DFT results

Task: estimate the DFT (PBE) result for SnGe7Si4 (Cm) (-0.75% biaxial strain in the (010) plane).
Answer: volume 23 Å³ per atom

Q: What does DFT (PBE) give for SrZrO₃ (strontium zirconium oxide) (P4mm, No. 99) (at 6 gigapascals)?
A: The volume is 14 Å³ per atom.
In experiments on SrZrO3 (Pnma) at ambient pressure, the volume is 13.79 Å³/atom (diffraction).

Q: What does DFT-LDA give for Bi₂PCl (P3m1, No. 156)?
A: The volume is 27 Å³ per atom.

Task: estimate the DFT (PBE) result for Ga₂Al₂N₃Sb (P3m1, No. 156).
Answer: volume 15 Å³ per atom

Q: What does DFT (PBEsol) give for GePb₃C₄ (R3m, No. 160)?
A: The volume is 16 Å³ per atom.

Q: What does rev-vdW-DF2 give for Mn₂P₂S₃Se₃ (Cm, No. 8)?
A: The volume is 22 Å³ per atom.

Task: estimate the PET-OMAD-S (machine-learned potential) result for MoAs (molybdenum arsenide) (I4₁md, No. 109) ((001) plane strained biaxially by -0.5%).
Answer: volume 16 Å³ per atom

Task: estimate the DFT (PBEsol) result for delta′-Ti₂N (I4₁/amd, No. 141) ((100) plane strained biaxially by -1%).
Answer: volume 12 Å³ per atom
When unstrained Ti2N (I41/amd) is measured, the volume is 12.58 Å³/atom (diffraction).

Task: estimate the GFN1-xTB (tight binding) result for NbWMo₂S₈ (niobium tungsten molybdenum sulfide) (P3m1, No. 156) ((0001) plane strained biaxially by +2%).
Answer: volume 18 Å³ per atom

Q: What does SevenNet-0 (machine-learned potential) give for Sr₂TiNbO₆ (strontium titanium niobium oxide) (P4/mmm, No. 123)?
A: The volume is 13 Å³ per atom.

Task: estimate the DFT (PBE) result for CsCl-type LuAg.
Answer: volume 23 Å³ per atom

Task: estimate the r2SCAN meta-GGA result for Hf2Ti2CN3 (Cm).
Answer: volume 11 Å³ per atom